Simulation summary

AM05 gives Cd2SrSb2 (space group P-3m1) a volume of 30.0 Å³ per atom. Measurements on it find a volume of 30.04 Å³/atom (diffraction).
optB88-vdW gives body-centered cubic elemental lithium (under biaxial strain of -1.5% in the (001) plane) a volume of 20.0 Å³ per atom. In experiments on unstrained Li (Im-3m), the volume is 21.05 Å³/atom (20 K, diffraction).
GGA-PBEsol gives Ag2Na (space group Fd-3m) a volume of 20.2 Å³ per atom. As measured, it has a volume of 20.72 Å³/atom (diffraction).
GGA-PBE predicts that HgCs2O2 (space group I4/mmm) has a volume of 30.2 Å³ per atom. Experiment gives it a volume of 27.46 Å³/atom (diffraction).
r²SCAN predicts that epsilon-titanium(II) hydride (under an applied pressure of 2.5 GPa) has a volume of 7.0 Å³ per atom. Experiment gives TiH2 (I4/mmm) at ambient pressure a volume of 7.25 Å³/atom (diffraction).
PET-OMAD-S (machine-learned potential) gives cubic indium monophosphide (space group F-43m) (under biaxial strain of -1.5% in the (111) plane) a volume of 24.9 Å³ per atom. When unstrained InP (F-43m) is measured, the volume is 25.03 Å³/atom (diffraction).
GGA-PBEsol gives SnNaN (space group P63mc) a volume of 17.3 Å³ per atom. As measured, SnNaN (P63mc) has a volume of 17.44 Å³/atom (220 K, diffraction).
LDA gives TiSiC2 (space group P3m1) (uniaxially strained by +2.25% along [11-20]) a volume of 11.4 Å³ per atom.
PET-OMAD-S (machine-learned potential) predicts that MgKSb (space group P4/nmm) has a volume of 31.1 Å³ per atom. In the lab, MgKSb (P4/nmm) shows a volume of 31.65 Å³/atom (diffraction).
PET-MAD-S 1.6 (machine-learned potential) gives rock-salt lithium chloride (under biaxial strain of +1.5% in the (110) plane) a volume of 17.1 Å³ per atom. In experiments on unstrained LiCl (Fm-3m), the volume is 17.00 Å³/atom (diffraction).
r²SCAN gives L12 Pd3Sc (space group Pm-3m) a volume of 15.7 Å³ per atom. In the lab, it shows a volume of 15.79 Å³/atom (diffraction).
MACE-MPA-0 (machine-learned potential) predicts that Cu2CoMo (space group P4mm) has a volume of 12.7 Å³ per atom.
revPBE gives B1 columbium carbide (under biaxial strain of +0.8% in the (001) plane) a volume of 11.5 Å³ per atom. In experiments on unstrained NbC (Fm-3m), the volume is 11.16 Å³/atom (diffraction).
GGA-PBE gives InBN2 (space group P-4m2) a volume of 10.3 Å³ per atom.
MACE-MPA-0 (machine-learned potential) predicts that CsCl-type LaMg has a volume of 31.2 Å³ per atom. Experiment gives LaMg (Pm-3m) a volume of 31.29 Å³/atom (diffraction).
GGA-PBE gives Bi3Mg6Sb (space group Cm) a volume of 28.0 Å³ per atom.
PBE+D3 gives wurtzite gallium mononitride (under biaxial strain of -0.8% in the (11-20) plane) a volume of 11.4 Å³ per atom. Experiment gives unstrained GaN (P63mc) a volume of 11.52 Å³/atom (diffraction).
r²SCAN gives B2 RuGa (space group Pm-3m) a volume of 13.5 Å³ per atom. Experimentally, it has a volume of 13.64 Å³/atom (diffraction).
r²SCAN predicts that iridium(IV) oxide (IrO2) (space group P42/mnm) has a volume of 10.6 Å³ per atom. In the lab, it shows a volume of 10.68 Å³/atom (diffraction).
LDA predicts that 4H-germanium (space group P63/mmc) (initially P63/mmc) has a volume of 22.3 Å³ per atom. When Ge (Fd-3m) is measured, the volume is 22.63 Å³/atom (298 K, diffraction).
GGA-PBE gives OsZr (space group Pm-3m) a volume of 17.6 Å³ per atom. As measured, it has a volume of 17.37 Å³/atom (diffraction).
GGA-PBEsol predicts that WMoC2 (space group P-6m2) has a volume of 10.2 Å³ per atom.
r²SCAN predicts that Ta2RuPt (space group I4/mmm) has a volume of 15.9 Å³ per atom.
PET-OMat-S (machine-learned potential) predicts that macedonite (lead(II) titanate) (under an applied pressure of 10 GPa) has a volume of 12.0 Å³ per atom. In the lab, PbTiO3 (P4mm) at ambient pressure shows a volume of 12.67 Å³/atom (158 K, diffraction).